Computed values

Crystal & Symmetry & Case & Theory & Remark & Result & expt. \\
\hline
molybdenum & - & under uniaxial strain of -0.5% in the [110] direction & revTPSS & - & electronic density of states near the Fermi level (within about 0.2 eV) 0.608 states/eV per atom; average Fermi velocity 8.005 10⁵ m/s; polarization-averaged intraband plasma energy 8.606 eV; directionally averaged resistivity–mean free path product 6.116 10⁻¹⁶ Ω m² & Mo (Im-3m): product of resistivity and mean free path = 7.7 10⁻¹⁶ Ω m² (film, 295 K, by Fuchs' model, Fuchs-Sondheimer fit of resistivity against thickness); unstrained Mo (Im-3m): plasma energy = 5.78 eV (from infrared Drude fit, optical) \\
La$_2$FeAlO$_6$ & I4/m & +1.5% (001) biaxial strain & HSE & not the ground state; doubtful: two programs disagree under PBEsol & maximum spin magnetic moment on a single atom 4.137 μB; strain energy per atom 4.973 meV per atom & - \\
LaNiAl$_4$Ge$_2$ & R$\bar{3}$m & +1% (0001) biaxial strain & HISS+SOC & - & electronic density of states near the Fermi level (within about 0.2 eV) 0.164 states/eV per atom; strain energy per atom 2.479 meV per atom; average of the two in-plane principal stresses (tension taken as positive) 2.007 GPa & - \\
Hf$_2$TiTe$_6$ & P$\bar{3}$m1 & +2% (0001) biaxial strain & r²SCAN+D3(BJ) & - & lowest ω$_{opt}$(Γ) (< 0 if imaginary) 18.33 1/cm & - \\
Na$_3$ScCl$_6$ & R$\bar{3}$ & - & LDA & - & formation energy per atom -2.16 eV atom⁻¹ & - \\
ordered InAs$_{0.25}$P$_{0.75}$ & Cm & - & SevenNet-0 (machine-learned potential) & without LO-TO splitting & highest phonon wavenumber at q = 0 (without LO–TO splitting) 301 1/cm & - \\
ZrW$_2$N$_3$ & R32 & - & OFR2 & - & electronic density of states near the Fermi level (within about 0.4 eV) 0.360 states/eV per atom & - \\
YInSc$_2$Al$_2$N$_6$ & Cm & under +4.5% shear between [001] and [010] & r²SCAN+D3(BJ) & - & mean high-frequency relative permittivity 7.564; directionally averaged long-wavelength refractive index 2.750 & - \\
K$_2$CaH$_3$F & Immm & - & GGA-PBEsol & - & polycrystalline shear wave velocity 3.072 km s⁻¹; elastic Debye temperature θ$_D$ 379.8 K & - \\
TiPt2S2Se4 & P3m1 & at 2 GPa & BEEF-vdW & - & mean atomic volume 21.1 Å³ per atom & - \\
CoSi & C2/m & - & r²SCAN & - & K$_0$ 201 GPa & CoSi (P213): bulk modulus = 207 GPa \\
Li$_2$CaGeSe$_2$S$_2$ & Fmm2 & - & PET-OMAD-S (machine-learned potential) & - & lowest ω$_{opt}$(Γ) (< 0 if imaginary) 90.81 1/cm & - \\
WTlOI$_2$Br$_2$ & C2/m & - & PET-MAD-S 1.6 (machine-learned potential) & doubtful: it includes the strain energy of another functional's geometry & mixing enthalpy with respect to C2/m WTlOBr$_4$ and C2/m WTlOI$_4$ 0.292 meV per atom & - \\
ZrAgAl & P$\bar{6}$m2 & under uniaxial strain of -1.5% in the [0001] direction & HSE & - & mean atomic volume 18.5 Å³ per atom & - \\
ordered Mg$_{0.5}$Zn$_{0.5}$Se$_{0.75}$Te$_{0.25}$ & Pm & - & GGA-PBEsol & - & lowest ω$_{opt}$(Γ) (< 0 if imaginary) 45.60 1/cm; mean high-frequency relative permittivity 6.345; directionally averaged long-wavelength refractive index 2.519 & - \\
B$_5$N$_2$PAs$_2$ & Cm & - & PET-OMat-S (machine-learned potential) & - & mean atomic volume 10.1 Å³ per atom & - \\